Simulation summary

At the GGA-PBEsol level, In₄Ga₂P₃As₃ in P3m1 (at 1 GPa) (remark: doubtful: the gap is so narrow that the bands may be crossed or inverted) shows a calculated energy band gap of 0.06 eV.

At the DD-RSH-CAM level, Fr2LaInI6 in Fm-3m shows a calculated energy band gap of 3.83 eV.

At the r²SCAN level, ordered Cd₀.₇₅Hg₀.₂₅S₀.₅Te₀.₅ in R3m (remark: doubtful: the gap is so narrow that the bands may be crossed or inverted) shows a calculated energy band gap of 0.10 eV.

At the evGW@r²SCAN level, K₂HfCl₂I₄ in C2/m (-2.4% uniaxial strain along [001]) shows a calculated energy band gap of 4.95 eV.

According to GGA-PBEsol, HfCr2N in P4/nmm has a calculated energy band gap of 0.00 eV.

According to HSE, half-Heusler ZrPtSn (+3% uniaxial strain along [001], other dimensions held) has a calculated energy band gap of 1.22 eV.

According to HSEsol, ordered Mg₀.₅Zn₀.₅PbSe₂ in P4̄2m has a calculated energy band gap of 0.91 eV.

According to GGA-PBEsol, TlIO₃ in R3m (remark: doubtful: two programs disagree under PBEsol) has a calculated energy band gap of 2.29 eV.

At the HSE level, MgY₂SiO₆ in I4/m shows a calculated energy band gap of 5.25 eV.

When InSe (γ, R3m) is measured, the band gap is 1.25 eV (single crystal, 298 K, PL peak energy, exfoliated multilayer flake about 20 nm thick, photoluminescence). At the HSE level, InSe in I4/mcm shows a calculated energy band gap of 0.43 eV.

According to GGA-PBEsol, ordered In₀.₇₅Al₀.₂₅As₀.₅Sb₀.₅ in Cmm2 (-1% uniaxial strain along [010]) has a calculated energy band gap of 0.00 eV.

In experiments on In0.25Ga0.75N (alloy, wurtzite, P63mc), the band gap is 2.71 eV (film, spectroscopic ellipsometry). At the vdW-DF-C09 level, ordered In₀.₂₅Ga₀.₇₅N in P4̄m2 (+2.25% uniaxial strain along [100], other dimensions held) shows a calculated energy band gap of 0.72 eV.

At the GGA-PBEsol level, MnFe₂Ni in R3̄m (remark: doubtful) shows a calculated energy band gap of 0.00 eV.

Experiment gives HgSe (F-43m) a band gap of 0.0 eV (zero-gap material). According to GGA-PBEsol, zinc-blende HgSe in F4̄3m has a calculated energy band gap of 0.00 eV.

At the HSE level, B₆Sb₅P in P31m shows a calculated energy band gap of 1.34 eV.

According to B3LYP+SOC, ordered Hg₀.₂₅Mg₀.₇₅Se₀.₇₅Te₀.₂₅ in P3m1 (-1.2% biaxial strain in the (11-20) plane) has a calculated energy band gap of 1.26 eV.

At the HSE level, AgSrAs in P4/nmm shows a calculated energy band gap of 0.30 eV.

At the HSE level, Zn4S2SeTe in C2/m shows a calculated energy band gap of 0.00 eV.

According to B3LYP, Cd₂ZnTe₃ in P3m1 (+1% biaxial strain in the (0001) plane) has a calculated energy band gap of 1.71 eV.

Experimentally, unstrained ZrS2 (1T, P-3m1) has a band gap of 1.68 eV. At the BEEF-vdW level, ZrS₂ in P6₃mc (-3% biaxial strain in the (0001) plane) shows a calculated energy band gap of 0.90 eV.

According to PBEsol+D3(BJ), ordered Cd₀.₂₅Hg₀.₇₅Te in Amm2 has a calculated energy band gap of 0.00 eV.

According to HSE06+D3(BJ), ordered Cd₀.₂₅Hg₀.₇₅O in Pm (-1% biaxial strain in the (010) plane) has a calculated energy band gap of 1.57 eV.

Experimentally, Kr (solid, Fm-3m) at ambient pressure has a band gap of 11.7 eV (from Wannier series limit, n=2 and 3 lines, optical exciton series). According to HSE06+D3, Kr in P6₃/mmc (at 3 GPa) has a calculated energy band gap of 8.94 eV.

At the HSE level, Mg₂ZnO₃ in I4/mmm (+1.2% uniaxial strain along [110]) shows a calculated energy band gap of 4.27 eV.